Computed values

formula & symmetry & case & functional & result & experiment \\
\hline
Ag3Si2 & R-3m & - & RPA@r2SCAN & heat of formation 0.3 eV/atom & - \\
GaLiSTe & No. 24 & - & DFT (PBEsol) & low-frequency dielectric constant 10 & - \\
In4NAs3 & Pmm2 & - & rMS-RPBEl & density of electronic states g(E) within roughly 0.4 eV on either side of the Fermi level 0.063 states/eV per atom & - \\
CuFe2Pd4Pt & No. 65 & 12 GPa & DFT (PBEsol) & lowest zone-center optical phonon frequency (negative if imaginary) 64.29 cm-1 & - \\
Au3InSc4 & No. 166 & - & hybrid DFT (HSE06) & elastic stiffness constant C33 181.8 GPa; elastic stiffness constant C44 35.99 GPa; Hill-averaged Poisson ratio 0.320; v_L (polycrystal) 4.146 km/s; aggregate shear-wave velocity V_S 2.133 km/s; Θ_D (elastic) 261.1 K & - \\
Si2Sn & No. 119 & - & DFT (r2SCAN) & atomic volume 25 Å^3/atom & - \\
As3Ga4P & No. 8 & - & DFT (r2SCAN) & G_Hill 49.03 GPa; polycrystalline Young's modulus (Hill) 121.1 GPa; highest zone-center phonon frequency of the computed cell 347.9 cm-1; ΔE_mix vs. P63mc GaAs and P63mc GaP 6.615 meV per atom; Hill-averaged Poisson ratio 0.235; empirically estimated Vickers hardness 7.404 GPa & - \\
CdInLaY & No. 216 & - & DFT (PBEsol) & computed E_gap 0.0 eV & - \\
Al2Ni4YZr & No. 187 & - & HSE12s+SOC & density of electronic states g(E) within roughly 0.2 eV on either side of the Fermi level 0.561 states/eV per atom & - \\
Au3BaGa2 & No. 191 & - & DFT (PBEsol) & elastic stiffness constant C33 140.7 GPa; elastic stiffness constant C44 35.56 GPa; intraband plasma frequency ω_p (isotropic average) 5.766 eV; ω_p (basal plane) 4.336 eV; ħω_p,c 7.881 eV; (ρλ)_avg over directions 12.33 10⁻¹⁶ Ω m² & - \\
ZnSnSb2 & I-42d & -2% uniaxial strain along [110] & SOGGA & energy relative to the unstrained structure 2.544 meV per atom; axial stress under uniaxial loading (tensile positive) -1.361 GPa & - \\
CaGe2Ir2 & No. 69 & - & MS-PBEl & atomic volume 18 Å^3/atom & - \\
MgTe & No. 166 & - & rev-vdW-DF2 & atomic volume 33 Å^3/atom & MgTe (P63mc): volume = 33.00 Å³/atom (diffraction) \\
Ag2GeMgS4 & No. 121 & - & DFT (PBEsol) & lowest zone-center optical phonon frequency (negative if imaginary) 48.82 cm-1 & - \\
Cs2SrMnI6 & Fm-3m & - & HSEsol & G_Hill 8.15 GPa; polycrystalline Young's modulus (Hill) 21.40 GPa; elastic stiffness constant C11 37.60 GPa; elastic stiffness constant C12 9.72 GPa; elastic stiffness constant C44 5.61 GPa; highest zone-center phonon frequency of the computed cell 143.3 cm-1 & - \\
As2Au2GeSn & No. 1 & - & MACE-MPA-0 (machine-learned potential) & heat of formation -0.1 eV/atom & - \\